Simulation summary

fourfold-coordinated vacancy adjacent to Sr in HfO₂ at Δμ(O) = −1.9 eV by HSE06 hybrid DFT (remark: Fermi level 2 eV below the conduction edge) => E_form 3.62 eV
double perovskite NaBa₂IO₆ by r2SCAN+rVV10 => magnetic moment 0.00 μB/atom
LaRhSb in F4̄3m, no. 216 by r2SCAN meta-GGA => mass per unit volume 7.82 g/cm^3, ΔE vs. competing phases 130 meV per atom, atomization energy per atom 4.94 eV atom⁻¹, D(EF) 1.74 per eV per atom
Ir6BeSn5B in P-6 by r2SCAN meta-GGA => mass per unit volume 13.45 g/cm^3, ΔE vs. competing phases 351 meV per atom, atomization energy per atom 5.31 eV atom⁻¹, D(EF) 0.39 per eV per atom
AgSc₄InS₈ in F4̄3m, no. 216 by HSE06 hybrid DFT => calculated bandgap 1.29 eV
YAuSi(101̄2) surface in P6₃/mmc, no. 194 by r2SCAN meta-GGA => surface energy σ 1.22 J/m2
cubic CaAuBi by r2SCAN+rVV10 => mass per unit volume 9.15 g/cm^3, ΔE vs. competing phases -109 meV per atom, atomization energy per atom 3.65 eV atom⁻¹, D(EF) 0.09 per eV per atom
SrSn(111) surface in Cmcm, no. 63 by r2SCAN meta-GGA => workfunction 3.38 eV
MoS₂ (dopant: Nb, doping density: 10^18.7/cm³, growth: 650 °C at anion share 0.75) by r2SCAN => base-10 logarithm of the hole concentration per cm³ 18.19, log10 of the solubility limit in cm⁻³ 20.52, supersaturation Δμ -0.778 eV
Zr₂CuGa₅ in I4/mmm, no. 139 by r2SCAN meta-GGA => volume per atom 16.4 Å^3/atom
double perovskite Ba₂ScTaO₆ by an optimally tuned hybrid with spin-orbit coupling => calculated bandgap 5.15 eV; vs expt.: band gap 4.66 eV (powder, diffuse reflectance)
Rb3Sb2Cl9 in P-3m1 by r2SCAN+rVV10 => mass per unit volume 3.17 g/cm^3, ΔE vs. competing phases 12 meV per atom, atomization energy per atom 3.07 eV atom⁻¹
MgRh₃Te₆ in R3̄, no. 148 by r2SCAN meta-GGA => mass per unit volume 7.43 g/cm^3, ΔE vs. competing phases 33 meV per atom, atomization energy per atom 3.71 eV atom⁻¹, D(EF) 0.23 per eV per atom
AlN: AlN with 5 N added, in charge state +2, structure 09e522 by PBEsol => E_rel (start = 0) -0.39 eV
SrAl₂Te₄(100) surface in I422, no. 97 by r2SCAN+rVV10 => surface energy σ 0.30 J/m2
Zr₃AlC₂ MAX phase in P6₃/mmc, no. 194 by DFT (PBE) => magnetic moment 0.00 μB/atom